Computed values

When NaBa2Nb5O15 (P4bm) is calculated with r²SCAN, the cell volume per atom is 13.7 Å^3/atom.

When the Ba-Sr-Ca compound Ba<sub>3</sub>SrCa<sub>2</sub> (P4/mmm) is calculated with r²SCAN, the cell volume per atom is 56.7 Å^3/atom.

Measurements on LuNiGe2 (Immm) find a volume of 16.95 Å³/atom (293 K, diffraction). We ran r²SCAN on LuNiGe<sub>2</sub> (lutetium nickel germanide) (Cmcm) and found that its cell volume per atom is 16.9 Å^3/atom.

We ran r²SCAN on the Fe-W-Al compound Fe<sub>2</sub>WAl (P4/mmm) and found that its cell volume per atom is 13.0 Å^3/atom.

When TaSbSe<sub>4</sub> (C2/m) is calculated with r²SCAN+rVV10, the cell volume per atom is 25.6 Å^3/atom.

When Rb<sub>4</sub>KF<sub>6</sub> (rubidium potassium fluoride) (R-3c) is calculated with r²SCAN, the cell volume per atom is 21.0 Å^3/atom.

When PuIr2Si2 (P4/nmm) is calculated with r²SCAN, the cell volume per atom is 16.8 Å^3/atom.

When the Sc-Au-Zn compound ScAu<sub>3</sub>Zn<sub>2</sub> (P-3m1) is calculated with r²SCAN, the cell volume per atom is 16.9 Å^3/atom.